DFT results

crystal	symmetry	case	method	remark	result	experimental value
α-Cr$_2$O$_3$	-	-0.5% biaxial strain parallel to (0001)	PBEsol	-	net magnetic moment 0.00 μB/atom	-
Sc2H3P3O9	P63/m	-0.75% biaxial strain in the (0001) plane	PBE	-	volume 14.3 Å³/atom	unstrained Sc2H3P3O9 (P63/m): volume 13.52 Å³/atom (293 K, diffraction)
tetragonal CuIr$_2$	I4/mcm	in the Al$_2$Cu lattice	PBEsol	-	resistivity times mean free path, ρλ (along c) 6.984 10⁻¹⁶ Ω m²	-
monoclinic NiCoPt$_6$Si$_8$	Cm	-	LAK	-	density of states within about 0.4 eV of the Fermi level 0.233 states/eV per atom	-
zinc-blende AlAs	F$\bar{4}$3m	-1% biaxial strain parallel to (001)	PBE	-	energy relative to the unstrained cell 1.640 meV/atom; mean in-plane stress, positive in tension -1.108 GPa	-
anatase TiO2	I41/amd	-	MACE-MPA-0+D3(BJ) (machine-learned potential)	-	bulk modulus 181 GPa	bulk modulus 190 GPa (anatase, 298 K, isothermal)
monoclinic Ni$_3$Fe$_2$Mn	C2/m	uniaxial strain ε = -3% along [100]	PBEsol	-	calculated band gap 0.00 eV	-
Fe<sub>6</sub>AlBiN<sub>2</sub>	Fm-3m, #225	-	PBEsol	-	volume 11.3 Å³/atom	-
rhombohedral TiZnCO	R3m	-	r²SCAN	-	volume 12.4 Å³/atom	-
cubic CoSb$_2$	Pa$\bar{3}$	-	r²SCAN	-	density of states within about 0.4 eV of the Fermi level 0.861 states/eV per atom	-
gamma-Ni	-	-	r²SCAN	-	elastic constant C12 173.6 GPa; elastic constant C44 142.4 GPa; largest spin moment on one atom 0.737 μB; Poisson's ratio (Hill average) 0.292; longitudinal speed of sound in a polycrystal 6.230 km/s; transverse speed of sound in a polycrystal 3.377 km/s	C12 147.3 GPa (single crystal, 293 K, adiabatic), C44 125 GPa (single crystal, 300 K), ordered moment 0.6 μB (fcc, for Ni, 0 K, neutron diffraction), Poisson's ratio 0.3 (annealed), longitudinal speed of sound 5600 m/s (298 K), transverse speed of sound 2.96 km/s (293 K, isotropic solid)
Si3GeAs4SeO	P1	-	PBEsol0	-	calculated smallest direct gap 1.899 eV	-
Mg3Hg2ZnSe6	P3m1	-	PBE	-	bulk modulus 45 GPa	-
trigonal CdPbSe$_2$	P3m1	-	revPBE	doubtful: it includes the strain energy of another functional's geometry	formation energy -0.49 eV/atom	-
Ta2NbN3	P-6m2	-1.6% uniaxial strain along [1-100]	PBE	-	volume 10.8 Å³/atom	-
monoclinic Bi$_2$Zn$_3$S$_2$Cl$_8$	C2/m	-	LDA	without LO-TO splitting	highest zone-center phonon frequency 416 cm-1	-